Calculated properties

compound, symmetry, system, measured, functional, remark, volume per atom [Å³/atom]
Co3RhAs4, Pm, -, -, GGA-PBEsol, -, 13.5
Ba2Cu3, R-3m, -, -, HSE, -, 30.3
AgYZn4, P6/mmm, -, -, HSE, -, 18.1
AgCu2Ni, Pmm2, -, -, r2SCAN+rVV10, -, 12.5
CdMnO3Zn, P-3m1, -, -, GGA-PBEsol, not the ground state, 11.1
HLi, R3m, -4.5% equibiaxial strain in (0001), unstrained HLi (Fm-3m): volume 8.45 Å³/atom (diffraction), r²SCAN, -, 7.4
LaPd2Sb, R-3m, -, -, PET-OMAD-S (machine-learned potential), -, 21.8
HgO4S, Pmn21, -, volume 12.59 Å³/atom (diffraction), PET-OMAD-S (machine-learned potential), -, 12.8